We ran r2SCAN on Mg2Cu3Si (P63/mmc) and found that its calculated VBM–CBM gap is 0.00 eV. We ran HSE06 on the (010) ordered In0.4Al0.6P0.6As0.4 surface (Cm) (d_slab = 8.1 Å) and found that its calculated VBM–CBM gap is 1.94 eV. We ran HSE06 on Ir4Ni (I4/m) and found that its calculated VBM–CBM gap is 0.00 eV. We ran GW (G0W0 from r2SCAN) on O3Sb2 (P2_1/c) and found that its calculated VBM–CBM gap is 3.38 eV. Experiment gives O3Sb2 (Fd-3m) an optical gap of 4.0 eV (roughly, for indirect transitions, at an unstated temperature, by optical measurements). We ran rev-vdW-DF2 on W2TlInO2Br8 (P-1) (remark: doubtful: it relaxed to a cell whose proportions differ from the given one's by over 8%) and found that its calculated VBM–CBM gap is 0.00 eV. When tolbachite (CuCl2) (C2/m) is calculated with r2SCAN+D3(BJ), the calculated VBM–CBM gap is 0.66 eV. We ran HISS on Ag2Ni6Pb11Sn (Pm) and found that its calculated VBM–CBM gap is 0.00 eV. When ZnS (C222) is calculated with TASK, the calculated VBM–CBM gap is 2.92 eV. Measurements on ZnS (phase not stated) find a band gap of 3.67 eV (direct).